Fe2O3 [R-3c], (10-10) in-plane biaxial strain of +1.5% by GGA-PBEsol => near-Fermi-level density of states (DOS, window half-width ≈ 0.2 eV) 0.705 states/eV per atom, maximum spin magnetic moment on a single atom 0.942 Bohr magnetons, strain energy 1.589 meV per atom, average in-plane stress (σxx + σyy)/2 (tensile > 0) 4.349 GPa; vs experimental value: unstrained Fe2O3 (α, corundum, R-3c): ordered moment 5 μB (for Fe, approximate, neutron diffraction)
LiVAs2O7 [P21] by PBE+U => formation energy per atom -2.04 eV per atom
Al2BaHfO6 [P4/mmm] by revTPSS (remark: doubtful) => orientationally averaged effective hole mass (harmonic average) 1.858 m0
N2OSn2Ti [I4/mmm] by SevenNet-l3i5 (machine-learned potential) (remark: without LO-TO splitting) => highest Γ-point phonon frequency 416 1/cm
Cu2O3Sr [Cmmm], (010) in-plane biaxial strain of -2.4% by r2SCAN meta-GGA => unit-cell edge length a 3.838 angstrom, b-axis lattice constant 11.69 angstrom, c 3.430 angstrom, mass per unit volume 5.668 g cm⁻³, mean NN distance 2.027 angstrom, smallest first-neighbour distance of strontium 2.574 angstrom; vs experimental value: Cu2O3Sr (Cmmm): a = 3.931, b = 11.563, c = 3.493 Å (powder, diffraction, on the paper's own axes)
bcc Cu by GGA-PBE => near-Fermi-level density of states (DOS, window half-width ≈ 0.2 eV) 0.299 states/eV per atom, average band velocity magnitude at EF 10.96 10⁵ m/s
pyrite-type As2Pd by r2SCAN meta-GGA => volume 18.2 Å3/atom; vs experimental value: volume 17.81 Å³/atom (diffraction)
Al5Co [R-3c] by MACE-MPA-0 (machine-learned potential) => C44 28.83 GPa
SeTeZn2 [P3m1] by PBEsol+U (remark: doubtful) => low-frequency dielectric constant 10.2
C5HfTa4 [C2/m] by optB88-vdW (remark: doubtful: it includes the strain energy of another functional's geometry) => formation energy per atom -0.83 eV per atom
MgPbS2 [R3m] by HSE06@PBE => computed band gap Eg 1.89 eV
AlAsGa2P2 [P3m1], (0001) in-plane biaxial strain of -1.2% by GGA-PBE => orientationally averaged effective hole mass (harmonic average) 0.219 m0, strain energy 3.410 meV per atom, average in-plane stress (σxx + σyy)/2 (tensile > 0) -2.135 GPa
trigonal Te [P3221], +0.8% uniaxial strain along [11-20] by r2SCAN meta-GGA (remark: doubtful: the gap is so narrow that the bands may be crossed or inverted) => computed smallest valence-to-conduction band gap at the same k-point 0.150 eV; vs experimental value: unstrained Te (P3121): band gap 0.33 eV (0 K)
cubic Laves phase V2Zr by WC => volume 16.0 Å3/atom; vs experimental value: volume 17.15 Å³/atom (diffraction)
InAl11 [Amm2] by PET-OMat-S (machine-learned potential) => formation energy per atom 0.07 eV per atom
zircon LuO4V by PET-OMat-S (machine-learned potential) (remark: without LO-TO splitting) => highest Γ-point phonon frequency 878 1/cm; vs experimental value: highest zone-centre phonon 899 cm⁻¹ (Raman)